First-principles data

According to BSE on r²SCAN, Cd2SeS (I-42d, tetragonal) has a linear dichroism in S K-edge XAS of 0.02 Mb and a Bethe-Salpeter exciton binding energy Eb of the first S 1s absorption peak of -2.1 eV. According to DFT (r2SCAN), A15 triniobium germanide has a volume per atom of 17.0 A^3/atom. In the lab, it shows a volume of 17.25 Å³/atom (diffraction). According to DFT (r2SCAN), Zn2Al2O5 (R3m, rhombohedral) has a total magnetic moment per atom of 0.00 Bohr magnetons per atom. At the DFT (r2SCAN) level, the RbIn3S5(101) surface (P2/m, monoclinic) shows an ionization energy of 4.62 eV.